When Ir6Cd3Al2Ga [Cmmm] is calculated with hybrid DFT (HSE06), the volume is 15.0 Å³ per atom.

We ran N12 on copper silver sulfide [Cmcm] and found that its volume is 17.9 Å³ per atom. Experiment gives AgCuS (Cmcm) a volume of 18.00 Å³/atom (diffraction).

When ZrSiO4 [I41/amd] (+4.5% biaxial strain in the (110) plane) is calculated with r2SCAN+D3(BJ), the volume is 11.2 Å³ per atom. Experimentally, unstrained ZrSiO4 (I41/amd) has a volume of 10.90 Å³/atom (diffraction).

We ran hybrid DFT (HSE06) on CuRuZr$_{4}$ [Cmmm] (-1% biaxial strain in the (100) plane) and found that its volume is 18.9 Å³ per atom.

We ran PET-OMat-S (machine-learned potential) on Mn$_{3}$Al$_{2}$Hf [P4/mmm] (remark: doubtful: it relaxed to a cell whose proportions differ from the given one's by over 8%) and found that its volume is 14.0 Å³ per atom.

When SrNiRuGe2 [I-4m2] (+3% biaxial strain in the (001) plane) is calculated with hybrid DFT (HSE06), the volume is 18.8 Å³ per atom.

We ran DFT (PBEsol) on PdCs$_{2}$F$_{6}$ [P$\bar{3}$m1] and found that its volume is 18.4 Å³ per atom. Experimentally, PdCs2F6 (Fm-3m) has a volume of 20.25 Å³/atom (diffraction).

We ran PET-MAD-S 1.6 (machine-learned potential) on Pt3Ag2Cu [P-3m1] (-1% uniaxial strain along [11-20]) and found that its volume is 15.2 Å³ per atom.

We ran r2SCAN+D3(BJ)+SOC on In2Ga2As3Sb [P3m1] and found that its volume is 26.8 Å³ per atom.

When Co3NiFe4 [Im-3m] is calculated with HSEsol, the volume is 11.5 Å³ per atom.

We ran PET-OMAD-S (machine-learned potential) on Ga3BAsSb2P [Pm] and found that its volume is 21.8 Å³ per atom.

When GaInZnSe$_{3}$Te [P1] is calculated with DFT (PBEsol), the volume is 26.8 Å³ per atom.

When Sc$_{2}$O$_{2}$ClBr [Pmm2] is calculated with HSE06+D3(BJ), the volume is 18.8 Å³ per atom.

When Bi$_{2}$Ag$_{2}$Ba$_{2}$Se$_{5}$S [Pm] is calculated with MACE-MPA-0+D3(BJ) (machine-learned potential), the volume is 28.0 Å³ per atom.

We ran MACE-MPA-0 (machine-learned potential) on CuAl2-type CuIn$_{2}$ and found that its volume is 20.3 Å³ per atom.

We ran PET-MAD-S 1.6 (machine-learned potential) on AlCd$_{2}$AgS$_{4}$ [I$\bar{4}$2m] and found that its volume is 23.2 Å³ per atom.